First-principles data

| Formula | Symmetry | System | measured | Theory | Result |
|---|---|---|---|---|---|
| LiVO(PO4) | Cmme | - | - | r2SCAN+U | mean atomic volume 11 Å³ per atom |
| Ni2GaOF5 | Pca21 | - | - | r2SCAN+U | maximal altermagnetic spin-splitting energy 0.02 eV; average altermagnetic spin splitting 0.001 eV; E(lowest non-altermagnetic order) − E(lowest altermagnetic order) 0.0 meV per magnetic atom |
| ordered BaMg0.5Zn1.5Bi2 | C222 | wavelength: 633, thickness: 10 | - | r2SCAN+rVV10 | power reflection coefficient at 633 nm 52 %; plasmonic figure of merit −ε′/ε″ at 633 nm 0.00; perceptual lightness L* 77; CIELAB a* 1; CIE 1976 colour parameter b* -2; chroma 2 |
| La2AuI2 | R-3m | - | - | r2SCAN+rVV10 | largest atom-resolved magnetic moment 0.11 Bohr magnetons; μ_0M_s 0.05 T; absolute DOS spin polarization at EF 34 %; energetic preference for ferromagnetism over the lowest-lying alternative ordering 11 meV per magnetic atom |
| GdPd4 | I4/m | - | - | DFT (r2SCAN) | calculated density 11.32 g cm⁻³; formation energy with respect to competing phases 65 meV atom⁻¹; cohesive energy Ec 4.70 eV per atom; DOS(EF) 0.39 per eV per atom |
| Li6NiCl8 | Fm-3m | - | - | r2SCAN+U | calculated density 2.40 g cm⁻³; formation energy with respect to competing phases -1 meV atom⁻¹ |
| Ba2BiF | I4/mmm | - | - | DFT (r2SCAN) | calculated density 6.11 g cm⁻³; formation energy with respect to competing phases 80 meV atom⁻¹; cohesive energy Ec 4.05 eV per atom |
| Ag3AsO4 | P-43n | - | band gap 1.55 eV (powder, diffuse reflectance) | DFT (r2SCAN) | calculated energy band gap 0.1 eV |